Computed values

Sn₄Se₇S in P1, no. 1
functional: DFT-LDA
volume per atom: 28.3 A^3/atom

hexagonal WO3 in P6/mmm
functional: GGA-PBEsol
volume per atom: 15.1 A^3/atom
experiment: volume 14.99 Å³/atom (diffraction)

Pb₄SSe₂Te in Pmmm, no. 47
functional: LAK
volume per atom: 32.0 A^3/atom

Be5Zr in P6/mmm
functional: GGA-PBE
volume per atom: 10.4 A^3/atom

Co₂ZrSi₂ in I4/mmm, no. 139
functional: SevenNet-l3i5 (machine-learned potential)
volume per atom: 13.6 A^3/atom

orthorhombic LaTaO₄
functional: GGA-PBE
volume per atom: 14.0 A^3/atom
experiment: volume 13.72 Å³/atom (diffraction)

Sn₃PbS₄ in Pm3̄m, no. 221
functional: GGA-PBE
volume per atom: 25.5 A^3/atom

MgNi₄S₆ in R3̄, no. 148
functional: MACE-MPA-0 (machine-learned potential)
volume per atom: 15.0 A^3/atom

Ga₂AlN₃ in Cm, no. 8
functional: MACE-MPA-0 (machine-learned potential)
volume per atom: 11.4 A^3/atom

InGaPAs in Pmm2
functional: optB88-vdW
volume per atom: 25.0 A^3/atom

K₄Na₄AsPCl₂ in Pm, no. 6
functional: PW91
volume per atom: 30.2 A^3/atom

fcc Rh
functional: GGA-PBEsol
volume per atom: 13.6 A^3/atom
experiment: volume 13.75 Å³/atom (diffraction)

Ni₁₂Al₂BiSb in Fmm2, no. 42
functional: GGA-PBEsol
volume per atom: 11.9 A^3/atom

Ni₄HfZrSi₄ in Cmmm, no. 65
functional: MACE-MPA-0 (machine-learned potential)
volume per atom: 13.7 A^3/atom

PtNiCuZn in Pmm2, no. 25
functional: PET-OMat-S (machine-learned potential)
volume per atom: 13.0 A^3/atom

SnGeO₄ in Pmmm, no. 47
functional: SCAN
volume per atom: 10.8 A^3/atom

rock salt LiCl in Fm3̄m, no. 225
functional: MACE-MPA-0+D3(BJ) (machine-learned potential)
volume per atom: 16.5 A^3/atom
experiment: volume 17.00 Å³/atom (diffraction)

pyrite-type RhTe₂
functional: r2SCAN meta-GGA
volume per atom: 22.9 A^3/atom
experiment: volume 22.27 Å³/atom (diffraction)

Mn₃Pd₃SiGe₂ in P6̄2m, no. 189
functional: r2SCAN meta-GGA
volume per atom: 15.0 A^3/atom

HfSeTe in P3m1, no. 156
functional: rev-vdW-DF2
volume per atom: 28.1 A^3/atom

TaWC2 in P4/mmm
functional: r2SCAN meta-GGA
volume per atom: 10.7 A^3/atom

SnSiO₄ in I4̄, no. 82
functional: PET-OMAD-S (machine-learned potential)
volume per atom: 17.8 A^3/atom

CdTa₂O₆ in C2/m, no. 12
functional: optB88-vdW
volume per atom: 13.5 A^3/atom

Hf3Ru3BiAs2 in P3
functional: GGA-PBE
volume per atom: 17.9 A^3/atom

Au in Fm3̄m, no. 225
functional: PW91
volume per atom: 18.3 A^3/atom
experiment: volume 16.96 Å³/atom (diffraction)

tetragonal YC₂ in I4/mmm, no. 139
functional: PET-OMat-S (machine-learned potential)
volume per atom: 14.0 A^3/atom
experiment: volume 13.95 Å³/atom (diffraction)

KRbPd₃Te₄ in Fdd2, no. 43
functional: r2SCAN meta-GGA
volume per atom: 31.3 A^3/atom

Ta₃Ge₂Si₄ in C2, no. 5
functional: PET-OMat-S (machine-learned potential)
volume per atom: 15.3 A^3/atom

TiSnS₄ in Cm, no. 8
functional: PBE+D3(BJ)
volume per atom: 20.7 A^3/atom

monoclinic BaBiO₃ in C2/m, no. 12
functional: r2SCAN meta-GGA
volume per atom: 16.6 A^3/atom
experiment: volume 16.51 Å³/atom (diffraction)

Mg₃ZnS₃Te in Amm2, no. 38
functional: MACE-MPA-0 (machine-learned potential)
volume per atom: 24.9 A^3/atom

GdCo5 in P6/mmm
functional: PET-OMat-S (machine-learned potential)
volume per atom: 13.9 A^3/atom
experiment: volume 14.12 Å³/atom (diffraction)